When Al2GaPdIr2Hf3 (space group Amm2) is calculated with PET-MAD-S 1.6 (machine-learned potential), the formation energy per atom is -0.93 eV per atom.
When Co2N (space group Pbcn) is calculated with HSEsol, the calculated bandgap is 0.00 eV.
When Al5Ni3PtIr (space group P4mm) is calculated with SevenNet-l3i5 (machine-learned potential), the arithmetic mean of the Voigt and Reuss shear moduli is 35.67 GPa, the VRH Young's modulus is 99.98 GPa, the elastic modulus C11 is 194.7 GPa, the elastic modulus C12 is 149.7 GPa, the elastic modulus C13 is 160.2 GPa and the elastic modulus C33 is 192.7 GPa.
We ran PBEsol on Ni2VTa3 (space group Fmm2) and found that its density of states within about 0.2 eV of the Fermi energy is 1.056 states/eV per atom.
When rhombohedral S (space group R-3) (-2.25% biaxial strain in the (11-20) plane) is calculated with GW (G0W0 from PBEsol), the absorption edge at α = 10 μm⁻¹ is 4.534 eV, the reflectance at 589 nm is 16.80 %, the n(589 nm) is 2.389, the extinction coefficient at 589 nm is 0.000, the n(193 nm) is 2.229 and the extinction coefficient at 193 nm is 1.510. As measured, unstrained S (Fddd) has a refractive index of 2.038 (native sulphur).
We ran HSE06 on PtCo4Si5 (space group P4/m) and found that its net magnetic moment μ is 0.34 μB per atom.
When PbAlPd2 (space group P21/c) is calculated with PBEsol, the volume is 18.0 Å³/atom.
We ran r²SCAN on AlCr (space group Fd-3m) (+3% (110) biaxial strain) and found that its net magnetic moment μ is 0.00 μB per atom.
We ran rev-vdW-DF2 on ZnBiPTe (space group R-3m) (+1% (0001) biaxial strain) and found that its volume is 26.4 Å³/atom.
We ran r²SCAN on SnZnCu2Se2Te2 (space group C2) (+1.5% [001] uniaxial strain) and found that its distance from Se to its farthest first-shell neighbor is 2.615 angstrom and its average transverse strain is -0.552 %.
When YPdAu4 (space group F-43m) is calculated with PBEsol (remark: without LO-TO splitting), the highest-frequency Γ mode without LO–TO splitting is 247 cm^-1.
We ran PBEsol on AlLiSe2 (space group I-42d) and found that its CBM effective mass is 0.40 m0.
We ran GLLB-SC on SiTe (space group Cmc21) (+1.5% [001] uniaxial strain) and found that its CBM effective mass is 0.24 m0.
When VTaRu2O8 (space group Imm2) (+1.2% (010) biaxial strain) is calculated with HSE06, the calculated bandgap is 0.00 eV.
When InSe (space group C2/m) (-1% [100] uniaxial strain) is calculated with EV93, the calculated bandgap is 1.45 eV. In the lab, unstrained InSe (R3m) shows a band gap of 1.35 eV (at an unstated temperature, from exciton peaks in transmission).
We ran r²SCAN on TaCoPd6 (space group P-6m2) and found that its volume is 14.7 Å³/atom.
When C2H6IAs (space group Pbca) is calculated with HSE06+D3, the crystallographic density D_x is 2.628 g/cm3, the mean nearest-neighbour distance is 1.327 angstrom, the cell parameter a is 6.673 angstrom, the b lattice parameter is 11.17 angstrom, the c is 15.73 angstrom and the average distance from the As site to its 2 nearest neighbors is 1.957 angstrom.
When Pt6CoCr (space group P4mm) is calculated with r²SCAN (remark: doubtful: it includes the strain energy of another functional's geometry), the formation energy per atom is -0.22 eV per atom.
We ran PET-MAD-S 1.6 (machine-learned potential) on Pd2Pt2Ba2P3 (space group I-4m2) and found that its arithmetic mean of the Voigt and Reuss shear moduli is 42.58 GPa, its VRH Young's modulus is 112.2 GPa, its elastic modulus C11 is 160.2 GPa, its elastic modulus C12 is 71.74 GPa, its elastic modulus C13 is 74.85 GPa and its elastic modulus C33 is 162.4 GPa.
When chalcopyrite GaCuS2 is calculated with LDA, the volume is 18.1 Å³/atom. In the lab, GaCuS2 (I-42d) shows a volume of 18.72 Å³/atom (diffraction).
When La2OIBr (space group C2/m) is calculated with r2SCAN+D3(BJ), the avg. 1NN shell distance (La site) is 2.393 angstrom.
We ran r²SCAN on Ti3CoS6 (space group R3) (R3 order with 50% unlike pairs) and found that its volume is 17.4 Å³/atom.
We ran MACE-MPA-0 (machine-learned potential) on TiSiO4 (space group I41/a) (+4.5% [110] uniaxial strain) and found that its E_strained − E_unstrained is 14.37 meV/atom and its tension-positive uniaxial stress is 10.89 GPa.
When La3AsS3 (space group P21/m) is calculated with HSE06, the formation energy per atom is -2.21 eV per atom.
When Sr2Pd2Al (space group Fdd2) (-1% biaxial strain in the (001) plane) is calculated with r²SCAN, the distance from Pd to its farthest first-shell neighbor is 2.557 angstrom and the ε_⊥ (normal to the (001) plane) is 0.949 %.
When Al3RuW2 (space group R-3m) is calculated with SevenNet-0 (machine-learned potential), the lowest optical phonon frequency at Γ (imaginary shown as negative) is 68.39 cm^-1.
We ran PET-MAD-S 1.6 (machine-learned potential) on AuPd3Mg4 (space group R-3m) and found that its lowest optical phonon frequency at Γ (imaginary shown as negative) is 66.10 cm^-1.
When PtNiCs4Se4 (space group Cm) is calculated with TASK, the harmonic mean of the directional hole effective masses is 2.704 m0.
When Ag5MgP (space group P4/mmm) is calculated with SevenNet-l3i5 (machine-learned potential) (remark: without LO-TO splitting), the highest-frequency Γ mode without LO–TO splitting is 217 cm^-1.
We ran r²SCAN on BiLiO2 (space group P63/mmc) and found that its CBM effective mass is 0.42 m0.
When Ni2CoWMoSi4 (space group C2) (C2 chemical order, 100% hetero-pairs) is calculated with r2SCAN+rVV10, the formation energy per atom is -0.07 eV per atom.
We ran HSE06 on HfTaV2Ge2 (space group P4mm) and found that its volume is 15.7 Å³/atom.